- Sn2Si2Ge3 (Cm, #8): r2SCAN+D3(BJ) calculated gap between filled and empty levels 0.000 eV
- Ag2CuAl9 (P-3, #147), neutral copper-on-silver antisite, cell size N_atoms = 36: hybrid DFT (HSE06) density of states within about 0.4 eV of the Fermi level 0.303 states/eV per atom
- CdS(11-20) (R3m, #160), 10.3 Å thick film: Stillinger-Weber (force field) surface energy 0.9 J/m²
- FrCuO2(100) (Cmcm, #63), 5.5 Å thick film: DFT (PBEsol) ionization potential 3.0 eV
- ReGe5N6O3 (P1, #1), middle dopant–dopant configuration: r2SCAN+rVV10 (remark: doubtful: it includes the strain energy of another functional's geometry) interaction energy of the pair (negative for attraction) -0.269 eV
- Ta5W3 (P4/mmm, #123): DFT (LDA) density of states within about 0.4 eV of the Fermi level 0.900 states/eV per atom
- Cs2UI6 (P-3m1), (10-10) surface, 7.1 Å film: DFT (PBEsol) mean distance to the nearest neighbour 3.161 Å, distance between the film's outermost nuclei 4.697 Å, shortest distance between two atoms 2.949 Å
- TiTe2 (P63mc, #186), two-dimensional (2D) nanosheet, number of layers: 4: vdW-DF3-opt1 calculated band gap 0.0 eV [expt.: bulk TiTe2 (P-3m1): band gap 0 eV (metallic, no gap)]